Crystal	Symmetry	System	lab value	Method	Remark	Result
Sn3N4	I-43d	-	-	PET-OMat-S (machine-learned potential)	-	volume 15.3 Å³/atom
HfZrO4	Pmmn	-0.8% biaxial strain in the (001) plane	-	PBE	-	computed energy gap 4.35 eV
Cd3Zn3STe5	No. 8	-0.5% biaxial strain parallel to (001)	-	PBE	-	computed energy gap 0.69 eV
Rb2PtS2	Immm	-2.4% uniaxial strain along [100]	-	HSE06@PBE	-	computed energy gap 2.35 eV
Ge2ZrSnO6	No. 160	+1% biaxial strain parallel to (10-10)	-	LDA	-	strain energy per atom 1.316 meV atom⁻¹; average in-plane stress (tensile positive) 1.714 GPa
ReMoS3Se	No. 156	-	-	LDA	-	D(E) averaged from about 0.2 eV below to about 0.2 eV above EF 0.402 states/eV per atom
LiNbS3	R3c	-	-	PBEsol	-	lattice parameter a 6.237 angstrom; c-axis length 16.64 angstrom; calculated density 3.484 g/cm^3; mean NN distance 2.360 angstrom
silicon carbide	No. 194	same cell size and shape as GeC	-	rev-vdW-DF2	-	mean NN distance 1.867 angstrom; average Si-site bond length (3 nearest neighbors) 1.867 angstrom
cesium antimony iodide	No. 164	+1.6% biaxial strain parallel to (0001)	unstrained Cs3Sb2I9 (layered polymorph, P-3m1): highest zone-centre phonon 166.3 cm⁻¹ (powder, 300 K, Raman spectroscopy)	PBE	without LO-TO splitting	maximum zone-center phonon frequency (no LO-TO splitting) 156 cm^-1
defect chalcopyrite cadmium gallium selenide	-	-	band gap 2.43 eV (single crystal, photoelectric measurements)	PBEsol	-	computed energy gap 1.36 eV
La2S2Te	No. 139	pressurized to 2 GPa	-	PBE+D3	-	volume 28.4 Å³/atom
Au2ScGaO4	No. 164	-	-	SevenNet-0 (machine-learned potential)	-	elastic modulus C44 17.54 GPa; Poisson's ratio (Voigt–Reuss–Hill average) 0.382; longitudinal sound speed in the polycrystalline material 4.678 km s⁻¹; shear sound speed (polycrystalline) 2.045 km s⁻¹; θD from elastic constants 289.4 K
Cd2LiGe	F-43m	at 3 GPa	-	r2SCAN+D3(BJ)	-	volume 18.0 Å³/atom
Ge3Si	C2/m	-	-	GFN1-xTB (tight binding)	without LO-TO splitting	maximum zone-center phonon frequency (no LO-TO splitting) 382 cm^-1
V2CrTa3C6	C2/m	-	-	PBE	-	net magnetization 0.12 μB per atom
ordered Ba0.5Ca0.5TiO3	No. 99	-	-	PBE	-	lattice parameter a 5.533 angstrom; c-axis length 4.269 angstrom; calculated density 4.691 g/cm^3; mean NN distance 2.022 angstrom; d_min(Ca–first shell) 2.382 angstrom; longest Ca bond length in the first coordination shell 2.382 angstrom